{"formula": "cubic CdSe", "sg": "F-43m", "xc": "PW91", "average volume per atom [Å³/atom]": 29.8, "observed": "CdSe (P63mc): volume = 28.05 Å³/atom (diffraction)"}
{"formula": "layered LiRhO₂", "sg": "R-3m", "xc": "PET-OMAD-S (machine-learned potential)", "remark": "without LO-TO splitting", "top zone-centre optical mode [cm^-1]": 505}
{"formula": "Li4SO", "sg": "P4/mmm", "xc": "rSCAN", "remark": "doubtful: it includes the strain energy of another functional's geometry", "energy relative to the composition-weighted average of Li₂O and Li₂S in their Fm-3m forms [meV atom⁻¹]": 131.9}
{"formula": "Li₂AgSn", "sg": "F-43m", "xc": "PBEsol", "density of states N(E) averaged over approximately E_F ± 0.2 eV [states/eV per atom]": 0.261, "mean Fermi speed [10⁵ m/s]": 10.23, "VRH shear modulus G [GPa]": 27.02, "E_Hill [GPa]": 69.56, "c11 [GPa]": 68.23, "c12 [GPa]": 47.59}
{"formula": "zinc-blende InP", "sg": "F-43m", "case": "-1.2% uniaxial strain along [110]", "xc": "PBEsol", "density [g/cm3]": 4.804, "average nearest-neighbour interatomic distance [Å]": 2.536, "shortest P–neighbor distance in the first coordination shell [Å]": 2.536, "maximum distance from P to its first-shell neighbors [Å]": 2.542, "average transverse strain [%]": 0.340, "observed": "unstrained InP (zincblende, F-43m): density = 4.78 g/cm³"}
{"formula": "α-LiFeO2-type LiInO₂", "case": "(001) biaxial strain, ε = +2%", "xc": "PBEsol", "average volume per atom [Å³/atom]": 11.0}
{"formula": "ordered Al₀.₅In₀.₅P", "sg": "P-4m2", "xc": "PBE", "energy relative to the composition-weighted average of InP and AlP in their F-43m forms [meV atom⁻¹]": 15.78}
{"formula": "MgTiSe₃", "sg": "R-3", "xc": "PBEsol+U", "theoretical band gap E_g [eV]": 0.69}
{"formula": "rock-salt SrS", "case": "+1.5% (001) biaxial strain, out-of-plane dimension fixed", "xc": "r²SCAN", "reciprocal of the direction-averaged inverse hole effective mass [mₑ]": 0.573, "E(ε) − E(0) [meV atom⁻¹]": 4.713, "average in-plane stress (tensile positive) [GPa]": 1.874}
{"formula": "Ru₂Ge₃", "sg": "I4/mmm", "xc": "MACE-MPA-0 (machine-learned potential)", "remark": "without LO-TO splitting", "top zone-centre optical mode [cm^-1]": 219}
{"formula": "GaAlN2", "sg": "R3m", "xc": "rev-vdW-DF2", "reciprocal of the direction-averaged inverse hole effective mass [mₑ]": 0.504}
{"formula": "hexagonal WC", "xc": "PBE", "c-axis resistivity scaling figure of merit (ρ_0λ) [10⁻¹⁶ Ω m²]": 28.42}